First-principles data

Task: estimate the PBE result for the scandium yttrium aluminum nitride Sc2Y2AlN5 (space group I4mm, #107) (remark: doubtful: the gap is so narrow that the bands may be crossed or inverted).
Answer: calculated minimum direct band gap 0.144 eV

Experimentally, unstrained Ge2Sb2Te5 (hexagonal, P-3m1) has an optical gap of 0.5 eV.
Task: estimate the LDA result for hexagonal Ge2Sb2Te5 (space group P-3m1, #164) (-2.4% biaxial strain in the (0001) plane).
Answer: calculated minimum direct band gap 0.450 eV

Task: estimate the r2SCANh result for Ge2 Hf1 O8 Si1 (space group Pm, #6) (+1.6% biaxial strain in the (001) plane).
Answer: calculated minimum direct band gap 3.365 eV

Q: What does HSE06@PBE give for fluorite-type SrF2 (-0.8% biaxial strain in the (110) plane)?
A: The calculated minimum direct band gap is 9.210 eV.

Task: estimate the r2SCAN result for Ca3 Se1 Si1 (space group P3m1, #156).
Answer: calculated minimum direct band gap 1.101 eV

Task: estimate the GW (G0W0@PBE) result for cubic perovskite CsCaF3 (space group Pm-3m, #221) (+3.38% shear strain between [110] and [001]).
Answer: calculated minimum direct band gap 10.46 eV

Q: What does HSE06@PBE give for Se1 Te1 W1 (space group P-3m1, #164) (+2% biaxial strain in the (0001) plane)?
A: The calculated minimum direct band gap is 1.468 eV.

As measured, NaNO2 (Imm2) has an optical gap of 3.22 eV (77 K, optical absorption onset).
Q: What does PBEsol give for ferroelectric NaNO2?
A: The calculated minimum direct band gap is 2.602 eV.

Q: What does HSE03 give for O8 Si1 Ti3 (space group P2/m, #10) (-2.4% biaxial strain in the (001) plane)?
A: The calculated minimum direct band gap is 2.862 eV.

Q: What does revPBE give for Bi1 Cu1 Se1 Te1 (space group Pmc2_1, #26) (+3% biaxial strain in the (100) plane) (remark: doubtful: the gap is so narrow that the bands may be crossed or inverted)?
A: The calculated minimum direct band gap is 0.619 eV.

In experiments on Ta2O5 (Amm2), the band gap is 4.0 eV (powder, diffuse reflectance).
Task: estimate the HSE06@PBE result for the tantalum oxide Ta2O5 (space group Cm, #8).
Answer: calculated minimum direct band gap 5.078 eV

Task: estimate the RPBE result for Ge1 Hf3 O8 (space group P-4m2, #115) (at 12 GPa).
Answer: calculated minimum direct band gap 1.353 eV

Task: estimate the LDA result for Al2 B1 Ga1 P4 (space group Pmm2, #25).
Answer: calculated minimum direct band gap 0.671 eV

Task: estimate the PBE result for Ag1 Bi1 Cr1 Mo1 O8 (space group I-4, #82) (-3% biaxial strain in the (110) plane, other dimensions held).
Answer: calculated minimum direct band gap 1.349 eV

In experiments on MgSiO3 (enstatite, Pbca), the band gap is 8.8 eV (300 K, normal-incidence specular reflectance).
Q: What does HSE06@PBE give for MgSiO3 (space group C2/m)?
A: The calculated minimum direct band gap is 6.611 eV.

Q: What does PBE+D3(BJ) give for Al1 B7 N8 (space group Amm2, #38)?
A: The calculated minimum direct band gap is 2.821 eV.

Task: estimate the B3LYP result for YScGaN3 (space group P3m1).
Answer: calculated minimum direct band gap 3.428 eV

Task: estimate the PBE+D3(BJ) result for Ge1 O6 Si2 (space group C2, #5) (+2.4% biaxial strain in the (001) plane).
Answer: calculated minimum direct band gap 4.718 eV

Q: What does PBE0 give for P4S5 (space group P21/m) (+1.5% uniaxial strain along [001])?
A: The calculated minimum direct band gap is 4.103 eV.

Task: estimate the LDA result for ordered Mg0.5Cd0.5S (space group P3m1, #156) (on the lattice of MgCdSe2).
Answer: calculated minimum direct band gap 1.323 eV

Measurements on Mg0.5Zn0.5O (alloy, P63mc) find a band gap of 4.5 eV (film).
Q: What does rev-vdW-DF2 give for ordered Mg0.5Zn0.5O (space group C2/m, #12)?
A: The calculated minimum direct band gap is 1.947 eV.

Q: What does PBE+D3(BJ) give for Ge2 Hf1 O8 Ti1 (space group Pmm2, #25)?
A: The calculated minimum direct band gap is 2.112 eV.

Q: What does r2SCAN give for the indium gallium aluminum phosphide InGa3Al2P6 (space group Pm, #6) (+1% uniaxial strain along [010])?
A: The calculated minimum direct band gap is 1.849 eV.

Task: estimate the PBEsol result for CsZnAs3O6 (space group R3).
Answer: calculated minimum direct band gap 2.968 eV